B3PW91 predicts that In5P2As3 (I-4m2) has a computed band gap of 0.8 eV. In experiments on In5P2As3 (alloy, F-43m), the band gap is 0.79 eV (film, 77 K, photoluminescence).
HSE06+D3 predicts that C5H3I2N (Fmm2) (+0.75% uniaxial strain along [100]) has a volume per atom of 17 A^3/atom. Experiment gives unstrained C5H3I2N (Fmm2) a volume of 16.30 Å³/atom (148 K, diffraction).
PBEsol predicts that aluminum niobate (AlNbO4) (P21212) (biaxially strained by -1% in the (100) plane) has a longest Al bond length in the first coordination shell of 1.988 Å and an εzz (z normal to the (100) plane) of 1.070 %.
r2SCAN+D3(BJ) predicts that oxygen difluoride (OF2) (P42/mnm) has an energy difference ΔE with respect to the Pnma phase of 599.5 meV/atom.
HSE06 predicts that CuAgMgSiSe2Te2 (C2) has a computed direct band gap of 1.399 eV.
r2SCAN predicts that Zr2Si (Pnma) (+2.4% biaxial strain in the (001) plane) has a density of states within about 0.4 eV of the Fermi energy of 0.807 states/eV per atom, a total energy per atom referenced to zero strain of 12.58 meV/atom and an avg. in-plane stress (+ = tension) of 4.310 GPa.
HSE06 gives TlVF6 (R-3) (in the TlCrF6 lattice) (remark: doubtful) a bulk modulus K of 36 GPa.
r2SCAN gives Zn3Hg2S4Te (Imm2) ((001) in-plane biaxial strain of +1.6%, no out-of-plane cell relaxation) a total energy per atom referenced to zero strain of 4.769 meV/atom and an avg. in-plane stress (+ = tension) of 2.046 GPa.